CsCl-type nickel monoaluminide was studied in PBEsol, at 300 K with vibrations, on the crystal relaxed again in that, where its volume equals 11.9 Å³/atom. In experiments on it, the volume is 11.96 Å³/atom (diffraction).

Within revTPSS, thallous oxide (R-3m) is found to have a volume of 22.5 Å³/atom. Measurements on it find a volume of 22.51 Å³/atom (diffraction).

Within revTPSS, zirconium triiodide (Pmmn) (remark: it relaxed far from the starting structure) is found to have a volume of 58.6 Å³/atom. Experiment gives ZrI3 (P63/mcm) a volume of 37.78 Å³/atom (diffraction).

Pt5Se4 (P21/c) was studied in vdW-DF3-opt2, where its volume equals 18.9 Å³/atom. In experiments on it, the volume is 18.35 Å³/atom (diffraction).

α-MnS (Fm-3m) was studied in SCAN, where its volume equals 17.1 Å³/atom. Measurements on it find a volume of 17.82 Å³/atom (diffraction).

Within B3LYP, L12 Mn3Ir (Pm-3m) is found to have a volume of 15.2 Å³/atom.

Within AM05, chalcopyrite manganese germanium diarsenide is found to have a volume of 22.6 Å³/atom.

Bi2CdS4 (C2/m) was studied in DFT-HSE06, where its volume equals 25.5 Å³/atom.

CdCl2 (R-3m) was studied in MACE-MPA-0 (a learned potential that was trained on PBE), at its own relaxed structure and not DFT's, where its volume equals 29.8 Å³/atom. Experimentally, CdCl2 (R-3m) has a volume of 24.94 Å³/atom (diffraction).

Within vdW-DF2, Ir3Ge7-type molybdenum antimonide is found to have a volume of 25.1 Å³/atom.

FeI2 (P-3m1) was studied in DFT-PBEsol, where its volume equals 29.4 Å³/atom.

Cs2CdGe3Se8 (P212121) was studied in DFT (LDA), where its volume equals 28.5 Å³/atom. As measured, it has a volume of 31.10 Å³/atom (293 K, diffraction).

Within DFT-r2SCAN, beta-potassium chromate(VI) is found to have a volume of 16.5 Å³/atom. Measurements on K2CrO4 (Pnma) find a volume of 16.84 Å³/atom (diffraction).

BiVO2(SeO3)2 (P21/c) was studied in LAK, where its volume equals 14.3 Å³/atom. Experimentally, BiVO2(SeO3)2 (P21/c) has a volume of 13.71 Å³/atom (293 K, diffraction).

PbBrF (P4/nmm) was studied in r²SCAN+rVV10, where its volume equals 21.9 Å³/atom. As measured, it has a volume of 22.10 Å³/atom (diffraction).

Cu2O(SO4) (C2/m) was studied in DFT-HSE06, where its volume equals 12.2 Å³/atom. In experiments on it, the volume is 11.94 Å³/atom (diffraction).